DFT results

PW91 run on ordered Ga₀.₇₅Al₀.₂₅P [Amm2, no. 38], +2% biaxial strain in the (001) plane, other dimensions held finished: reciprocal of the direction-averaged inverse hole effective mass = 0.204 m_0, energy relative to the unstrained structure = 9.282 meV per atom, average in-plane normal stress (+ tensile, − compressive) = 3.375 GPa
LAK run on Cu₃TeS₃Cl [R3m, no. 160], -2.4% biaxial strain in the (10-10) plane (remark: doubtful) finished: reciprocal of the direction-averaged inverse hole effective mass = 0.810 m_0
r2SCAN run on Sr₂BiTaO₆ (strontium bismuth tantalum oxide) [R-3, no. 148] finished: reciprocal of the direction-averaged inverse hole effective mass = 0.472 m_0
rev-vdW-DF2 run on CaSnCl₄ (calcium tin chloride) [P4/nmm, no. 129], at 2 GPa finished: reciprocal of the direction-averaged inverse hole effective mass = 1.354 m_0
r2SCAN run on Zn₂SnSiO₆ [R3, no. 146], +1.2% biaxial strain in the (0001) plane finished: reciprocal of the direction-averaged inverse hole effective mass = 2.547 m_0, energy relative to the unstrained structure = 4.159 meV per atom, average in-plane normal stress (+ tensile, − compressive) = 5.390 GPa
PBEsol run on Li₂MnF₆ (lithium manganese fluoride) [P-3m1, no. 164], +1% biaxial strain in the (0001) plane (remark: doubtful) finished: reciprocal of the direction-averaged inverse hole effective mass = 5.550 m_0
PBEsol run on cubic ZrO2 [Fm-3m] finished: reciprocal of the direction-averaged inverse hole effective mass = 0.703 m_0
PBE+D3(BJ) run on K₄GeCS₆ [P-62m, no. 189] (remark: doubtful) finished: reciprocal of the direction-averaged inverse hole effective mass = 3.415 m_0
PBE run on CuBiO₂ (copper bismuth oxide) [P3m1, no. 156], at 16 GPa (remark: doubtful) finished: reciprocal of the direction-averaged inverse hole effective mass = 1.265 m_0
r2SCAN run on Ba3ZrSn2O9 [Cmmm], on the lattice of Ba3ZrTi2O9 (remark: doubtful) finished: reciprocal of the direction-averaged inverse hole effective mass = 1.404 m_0
PBE run on pyrite-type SnO₂, at 8 GPa (remark: doubtful) finished: reciprocal of the direction-averaged inverse hole effective mass = 2.304 m_0
r2SCAN+rVV10 run on Pb₄Al₂TaNbO₁₂ [I4/mmm, no. 139] finished: reciprocal of the direction-averaged inverse hole effective mass = 0.481 m_0, polycrystalline shear modulus in the Voigt-Reuss-Hill approximation = 114.9 GPa, modulus of elasticity (Hill average) = 288.5 GPa, C11 = 358.5 GPa, C12 = 123.9 GPa
rev-vdW-DF2 run on CrPS₄ [C2/m, no. 12], -2.25% biaxial strain in the (001) plane, other dimensions held finished: reciprocal of the direction-averaged inverse hole effective mass = 1.069 m_0, maximum spin magnetic moment on a single atom = 2.738 μ_B, energy relative to the unstrained structure = 9.491 meV per atom, average in-plane normal stress (+ tensile, − compressive) = -3.398 GPa [experimental value: unstrained CrPS4 (C2/m): ordered moment = 2.8 μB (for Cr, 3 K, neutron powder diffraction)]
PBE run on ordered Ge₀.₂₅Si₀.₇₅O₂ [Cmmm, no. 65], +0.8% biaxial strain in the (001) plane finished: reciprocal of the direction-averaged inverse hole effective mass = 1.299 m_0
LDA run on ScInGa₂O₆ (scandium indium gallium oxide) [P-3m1, no. 164], +4.5% shear strain between [0001] and [1-100] finished: reciprocal of the direction-averaged inverse hole effective mass = 1.785 m_0
PBE run on In₂GaAlP₄ (indium gallium aluminum phosphide) [R3m, no. 160], -2.4% uniaxial strain along [11-20] finished: reciprocal of the direction-averaged inverse hole effective mass = 0.197 m_0, energy relative to the unstrained structure = 4.452 meV per atom, uniaxial stress (tension positive) = -2.520 GPa
revTPSS run on KSn₄P₃O₁₂ [R3c, no. 161], +2.4% biaxial strain in the (0001) plane (remark: doubtful: the cells may differ in a second way, such as a distortion that only some of them made, so their differences needn't come from the stated change) finished: reciprocal of the direction-averaged inverse hole effective mass = 2.304 m_0
WC run on BaSrTi₂O₆ (barium strontium titanium oxide) [P4mm, no. 99], +3% biaxial strain in the (001) plane (remark: doubtful) finished: reciprocal of the direction-averaged inverse hole effective mass = 1.176 m_0
PBEsol run on LaYGa₂O₆ (lanthanum yttrium gallium oxide) [P4/mmm, no. 123], at 3 GPa (remark: doubtful) finished: reciprocal of the direction-averaged inverse hole effective mass = 1.458 m_0
LDA run on YGa2N3 [P-3m1] finished: reciprocal of the direction-averaged inverse hole effective mass = 0.666 m_0
PBE run on In2Al2P3As [R3m], -3.6% biaxial strain in the (0001) plane finished: reciprocal of the direction-averaged inverse hole effective mass = 0.234 m_0, energy relative to the unstrained structure = 30.47 meV per atom, average in-plane normal stress (+ tensile, − compressive) = -5.844 GPa
PBEsol run on GaAl₅As₆ (gallium aluminum arsenide) [P3m1, no. 156] finished: reciprocal of the direction-averaged inverse hole effective mass = 0.200 m_0
PBEsol run on Al₇Ga₂P₃As₆ [Cm, no. 8], -4.5% uniaxial strain along [100], other dimensions held finished: reciprocal of the direction-averaged inverse hole effective mass = 0.247 m_0, energy relative to the unstrained structure = 20.74 meV per atom, uniaxial stress (tension positive) = -6.793 GPa
PBEsol run on fluorite-type BaCl₂, +1.5% uniaxial strain along [001], other dimensions held finished: reciprocal of the direction-averaged inverse hole effective mass = 1.135 m_0, energy relative to the unstrained structure = 0.927 meV per atom, uniaxial stress (tension positive) = 0.824 GPa
PBEsol run on Ag₃AsSe₃ [R3c, no. 161], +0.75% biaxial strain in the (0001) plane finished: reciprocal of the direction-averaged inverse hole effective mass = 0.340 m_0, energy relative to the unstrained structure = 0.344 meV per atom, average in-plane normal stress (+ tensile, − compressive) = 0.391 GPa
SCAN run on ordered Hf₀.₂₅Ti₀.₇₅O₂ [Pm, no. 6] (remark: doubtful) finished: reciprocal of the direction-averaged inverse hole effective mass = 5.046 m_0
PBE run on TaNbO₅ (tantalum niobium oxide) [Pm, no. 6], +3% biaxial strain in the (001) plane (remark: doubtful) finished: reciprocal of the direction-averaged inverse hole effective mass = 2.212 m_0
PBE run on ordered Ge₁.₅Si₁.₅N₄ [Imm2, no. 44] finished: reciprocal of the direction-averaged inverse hole effective mass = 0.769 m_0
PBE run on KScSn₂O₆ (potassium scandium tin oxide) [Amm2, no. 38], on the lattice of KScTi2O6 finished: reciprocal of the direction-averaged inverse hole effective mass = 1.545 m_0
PBEsol run on Hf3ZrS8 [Pmm2] finished: reciprocal of the direction-averaged inverse hole effective mass = 0.348 m_0
mBJ run on SrSc₂HfO₆ (strontium scandium hafnium oxide) [P4/mmm, no. 123] (remark: doubtful) finished: reciprocal of the direction-averaged inverse hole effective mass = 1.354 m_0
LDA run on GeSi₂O₆ [C2, no. 5], -1.2% uniaxial strain along [001] (remark: doubtful) finished: reciprocal of the direction-averaged inverse hole effective mass = 2.972 m_0